DFT results

DFT-HSE06 predicts that a neutral Nb vacancy (site 3 of 5) in RhNb14Ta (space group P4/mmm, No. 123) (32-atom cell) has a DOS within ~0.4 eV of EF of 0.877 states/eV per atom. optB88-vdW predicts that a Sn substitutional on Al in AlGaNiRu (space group Pmmm, No. 47) (1 in 8) has a DOS within ~0.4 eV of EF of 0.381 states/eV per atom. r²SCAN-L gives neutral antisite Pd on the Pt sublattice (site 1 of 2) in In4Pd5Pt4 (space group P-1, No. 2) (26-atom cell) a DOS within ~0.4 eV of EF of 0.414 states/eV per atom. DFT-r2SCAN predicts that AuFeSb4 (space group P21/c, No. 14) has a DOS within ~0.4 eV of EF of 0.544 states/eV per atom. DFT-HSE06 predicts that a neutral interstitial B atom in Pd2GdO4 (space group I41/a, No. 88) (28-atom cell) has a DOS within ~0.4 eV of EF of 0.089 states/eV per atom, a spin polarization near EF of -36.95 % and a largest single-site spin moment (m_max) of 6.934 μB. DFT-PBEsol predicts that a neutral Y vacancy (20-fold site) in Y3Ir7Ni2 (space group C2/m) (36-atom cell) has a DOS within ~0.4 eV of EF of 0.902 states/eV per atom. DFT-PBEsol predicts that a Zn substitutional on Pd (site 2 of 3) in Pd4Zr3 (space group R-3, No. 148) (1 in 16) has a DOS within ~0.4 eV of EF of 0.799 states/eV per atom. r²SCAN+rVV10 predicts that a Pd substitutional on Ni (5-fold site) in Ni2TiSi3 (space group I4/mmm, No. 139) (1 in 16) has a DOS within ~0.4 eV of EF of 0.432 states/eV per atom. DFT-r2SCAN gives neutral antisite Hf on the Ti sublattice (site 2 of 3) in VTi3Hf2N6 (space group Pm, No. 6) (24-atom cell) (remark: doubtful) a DOS within ~0.4 eV of EF of 0.368 states/eV per atom, a net spin magnetic moment per cell of 4.309 μB and a largest single-site spin moment (m_max) of 1.850 μB. DFT-PBEsol gives a neutral Co vacancy (site 3 of 4) in TaNb2MoCo8 (space group Cm) (36-atom cell) a DOS within ~0.4 eV of EF of 1.422 states/eV per atom and a largest single-site spin moment (m_max) of 0.000 μB. DFT-HSE06 predicts that a neutral Ti vacancy (site 2 of 5) in In3PtTi12 (space group P4/mmm, No. 123) (32-atom cell) has a DOS within ~0.4 eV of EF of 0.821 states/eV per atom. rSCAN predicts that a neutral interstitial O atom in Mg2Si (space group P4/nmm, No. 129) (24-atom cell) has a DOS within ~0.4 eV of EF of 0.201 states/eV per atom. DFT-PBEsol gives BiCo2F9 (space group P321) (remark: not the ground state) a DOS within ~0.4 eV of EF of 0.636 states/eV per atom, a spin polarization near EF of -62.11 % and a largest single-site spin moment (m_max) of 2.999 μB. DFT-r2SCAN gives a neutral Al vacancy in Ta4Mn5Al (space group P4/mmm) (40-atom cell) a DOS within ~0.4 eV of EF of 0.480 states/eV per atom, a spin polarization near EF of -7.28 % and a largest single-site spin moment (m_max) of 2.873 μB. WC gives Sn2Pb7 (space group P-31m, No. 162) a DOS within ~0.4 eV of EF of 0.477 states/eV per atom. DFT (LDA) gives an Ag substitutional on Mn in TiMnNa2S4 (space group P2/m, No. 10) (1 in 4) a DOS within ~0.4 eV of EF of 0.349 states/eV per atom, a spin polarization near EF of 12.87 %, a net spin magnetic moment per cell of 4.591 μB and a largest single-site spin moment (m_max) of 4.372 μB. DFT-r2SCAN gives PdRh3Y4 (space group P4/mmm, No. 123) a DOS within ~0.4 eV of EF of 0.493 states/eV per atom. DFT-r2SCAN predicts that Bi substituting for Te in Cu2NiZnTe4 (space group I-42m) (1 in 16) has a DOS within ~0.4 eV of EF of 0.668 states/eV per atom. r²SCAN+D3(BJ) gives Br substituting for S (site 1 of 2) in 4Hb-TaS2 (space group P63/mmc) (1 in 24) a DOS within ~0.4 eV of EF of 0.533 states/eV per atom. r²SCAN+rVV10 predicts that a Cd substitutional on Cu in Zn3Cu2Hf3 (space group P-62m, No. 189) (1 in 6) has a DOS within ~0.4 eV of EF of 0.655 states/eV per atom. DFT-HSE06 gives a N substitutional on Se (next to 2 Cu and 2 Ge) in orthorhombic Cu2GeSe3 (1 in 15) a DOS within ~0.4 eV of EF of 0.154 states/eV per atom. DFT-r2SCAN predicts that an Al substitutional on Ga in Ga2Zn5La (space group Immm, No. 71) (1 in 8) has a DOS within ~0.4 eV of EF of 0.267 states/eV per atom. r²SCAN+D3(BJ) predicts that a Cl substitutional on S (site 2 of 5) in W2Nb2S5Te3 (space group Cm, No. 8) (1 in 10) (remark: doubtful: the cells may differ in a second way, such as a distortion that only some of them made, so their differences needn't come from the stated change) has a DOS within ~0.4 eV of EF of 0.334 states/eV per atom. DFT-HSE06 gives a Nb substitutional on Mn in MnTe2 (space group Cmcm, No. 63) (1 in 8) a DOS within ~0.4 eV of EF of 0.238 states/eV per atom, a spin polarization near EF of 24.25 %, a net spin magnetic moment per cell of 3.634 μB and a largest single-site spin moment (m_max) of 4.112 μB. HSE12 predicts that ZnTi6As2 (space group P31m, No. 157) has a DOS within ~0.4 eV of EF of 0.469 states/eV per atom. Experimentally, ErCuSi (P63/mmc) has an ordered moment of 9.1 μB (for Er, neutron powder diffraction). DFT-HSE06 predicts that ErCuSi (space group P63/mmc) has a DOS within ~0.4 eV of EF of 0.236 states/eV per atom, a spin polarization near EF of 21.01 % and a largest single-site spin moment (m_max) of 3.028 μB. optPBE-vdW gives a neutral Ba vacancy (site 4 of 4) in AlAu3Ba4 (space group Pmm2, No. 25) (32-atom cell) a DOS within ~0.4 eV of EF of 0.764 states/eV per atom. N12 gives neutral interstitial O in BiPtRaO6 (space group P312, No. 149) (27-atom cell) a DOS within ~0.4 eV of EF of 0.719 states/eV per atom. r²SCAN+SOC predicts that Bi2Ag5MgSe8 (space group I-4m2, No. 119) (far pair) has a DOS within ~0.4 eV of EF of 0.498 states/eV per atom. mBEEF gives Y substituting for Pd in Pd2In3 (space group P-3m1) (1 in 18) a DOS within ~0.4 eV of EF of 0.295 states/eV per atom. DFT-r2SCAN predicts that a neutral Ge vacancy in Mn5B2Ge (space group Fmmm, No. 69) (32-atom cell) has a DOS within ~0.4 eV of EF of 0.501 states/eV per atom, a spin polarization near EF of 13.54 %, a net spin magnetic moment per cell of 39.71 μB and a largest single-site spin moment (m_max) of 2.843 μB. DFT-r2SCAN gives a S substitutional on N in InHf2N (space group R-3m, No. 166) (1 in 7) a DOS within ~0.4 eV of EF of 0.377 states/eV per atom.